Computed values

Al₂In₂SnO₈ in C2/m by DFT (r2SCAN) => highest zone-center phonon frequency of the computed cell 850.4 1/cm, enthalpy of mixing ΔH_mix from the C2/m end members In₄SnO₈ and Al₄SnO₈ -34.60 meV atom⁻¹
YBO₂Se in Cmc2₁ by G0W0+BSE => ground-state direct-exciton binding energy 0.703 eV, spectral position of the lowest-energy bright exciton 3.998 eV, n_BSE(589 nm) 2.068
hexagonal Pd₂Ge in P6̄2m, +3% biaxial strain in the (0001) plane, other dimensions held by DFT (r2SCAN) (remark: without LO-TO splitting) => highest optical phonon frequency at Γ 196 1/cm
AlLaAg₂ in R3̄m by hybrid DFT (HSE06) => V/N 23 Å3/atom
WTi₄ in C2/m by DFT (LDA) (remark: doubtful: it includes the strain energy of another functional's geometry) => E_form 0.0 eV atom⁻¹
Ti₂Ir₃RhSn₂ in C222 by DFT-PBEsol => electronic DOS in a window of about ±0.4 eV centered on the Fermi energy 0.502 states/eV per atom, Hill shear modulus 93.49 GPa, modulus of elasticity (Hill average) 247.2 GPa, highest zone-center phonon frequency of the computed cell 302.8 1/cm, enthalpy of mixing ΔH_mix from the I4/mmm end members TiRh₂Sn and TiIr₂Sn -4.262 meV atom⁻¹, Voigt-Reuss-Hill Poisson ratio ν_VRH 0.322
FePt₂Ni in P4/mmm, -1.5% uniaxial strain along [001] by DFT-PBEsol => V/N 13 Å3/atom
GdNiAs in P63/mmc, on the lattice of LaNiAs by OFR2 => magnetization M 2.4 μB/atom
Zr₂Fe in Cmcm by DFT-PBEsol => calculated density 7.516 g/cm3, ⟨d_NN⟩ 2.616 Å, lattice parameter a 3.222 Å, unit-cell edge length b 13.76 Å, c 4.748 Å, mean radius of the first coordination shell around the zirconium site 3.012 Å
SC16 gallium arsenide in Pa3̄, +2.25% biaxial strain in the (111) plane, other dimensions held by GFN1-xTB (tight binding) (remark: without LO-TO splitting) => highest optical phonon frequency at Γ 224 1/cm [measured: unstrained GaAs (F-43m): highest zone-centre phonon 269 cm⁻¹ (far-infrared ellipsometry)]
Ti2Pt2GeSn in R3m by rev-vdW-DF2 => V/N 19 Å3/atom
ZrTiCo₂Cu₂In₂ in P4̄m2, +1.6% biaxial strain in the (110) plane by DFT (LDA) => theoretical energy band gap 0.0 eV
Zr₂GeC in R3m by DFT (r2SCAN) => V/N 17 Å3/atom
Ca2MgO3 in P-3m1 by N12 => static ε_r 15
Cd6S3Se2Te in P3m1 by DFT (LDA) => V/N 27 Å3/atom
CdZn₃SSe₃ in P3m1 by DFT (r2SCAN) => V/N 23 Å3/atom
In₄BSb₅ in Imm2 by DFT (r2SCAN) => lowest Γ-point phonon frequency excluding acoustic modes (imaginary reported as negative) 35.91 1/cm
Zn₂GaPN₄ in I4̄ by DFT-PBEsol => V/N 11 Å3/atom
anatase titanium dioxide, +1.5% shear strain between [100] and [001] by PET-MAD-S 1.6 (machine-learned potential) => strain energy per atom 0.296 meV atom⁻¹, shear stress 0.569 GPa
Hf3MoSi2 in Cmmm by PET-OMAD-S (machine-learned potential) => E_form -0.5 eV atom⁻¹
HfTiMoCu in P4mm by DFT (r2SCAN) => lowest Γ-point phonon frequency excluding acoustic modes (imaginary reported as negative) 104.2 1/cm
NaLi₂Bi in R3m by PET-OMat-S (machine-learned potential) => bulk modulus B_0 15 GPa
Zr₃VCN in Imm2, on the lattice of Ti3VCN by DFT (LDA) => electronic DOS in a window of about ±0.2 eV centered on the Fermi energy 0.521 states/eV per atom
Sn₅Ge₄Si in Imm2, +0.75% shear strain between [001] and [100] by PET-MAD-S 1.6 (machine-learned potential) => lowest Γ-point phonon frequency excluding acoustic modes (imaginary reported as negative) 37.92 1/cm
HfVGa in P4/nmm by DFT-PBEsol => E_form -0.4 eV atom⁻¹
NaSrIrH₆ in P3m1 by r2SCAN+rVV10 => m_e* 0.94 m0
Sr₂CdPSb in Cmc2₁ by hybrid DFT (HSE06) => V/N 30 Å3/atom
HfZr₃C₄ in Pm3̄m by DFT (r2SCAN) => V/N 13 Å3/atom
Pb₄SSe₂Te in Pmm2 by hybrid DFT (HSE06) => m_e* 0.18 m0
Sr3ZnMg3Si2 in P-62m by TM => electronic DOS in a window of about ±0.2 eV centered on the Fermi energy 0.753 states/eV per atom
Cs₄ZnAsP in R3m by MACE-MPA-0+D3(BJ) (machine-learned potential) => highest zone-center phonon frequency of the computed cell 400.2 1/cm, enthalpy of mixing ΔH_mix from the R3̄m end members Cs₄ZnAs₂ and Cs₄ZnP₂ 2.789 meV atom⁻¹
TaTi3Ge2 in I4mm by DFT (r2SCAN) => V/N 16 Å3/atom